Calculated properties

crystal & space group & system & theory & result & expt. \\
\hline
Ti5Al2C3 & R-3m, No. 166 & - & r²SCAN & unit-cell parameter a 3.067 Å; cell length c 48.49 Å; density 4.153 g cm⁻³; nearest-neighbor distance averaged over all atoms 2.258 Å & a = 3.064, c = 48.23 Å (powder, X-ray diffraction) \\
monoclinic gallia & - & - & GGA-PBEsol & energy relative to the R-3c phase -8.70 meV/atom & - \\
ordered Al2Se2Te0.5S0.5 & Pmm2, No. 25 & +3% biaxial strain in the (100) plane & r²SCAN & first-shell Al bond distance (max.) 2.569 Å; ε_⊥ (normal to the (100) plane) -0.896 % & - \\
Rh4Zn3Sn & I4/mmm & - & r2SCAN+rVV10 & average DOS within approximately ±0.2 eV of the Fermi level 0.295 states/eV per atom & - \\
HfSn4Se10 & P-3m1, No. 164 & - & DFT-LDA & calculated bandgap 0.4 eV & - \\
LiNi2Al & P4/mmm, No. 123 & - & GGA-PBEsol & ΔH_f -0.3 eV atom⁻¹ & - \\
C12H24N2S2 & P-1, No. 2 & - & r2SCAN+rVV10 & volume per atom 9 Å^3/atom & - \\
Ru3As & Pm-3n, No. 223 & on the lattice of Fe3As & PBEsol+DMFT & calculated bandgap 0.0 eV & - \\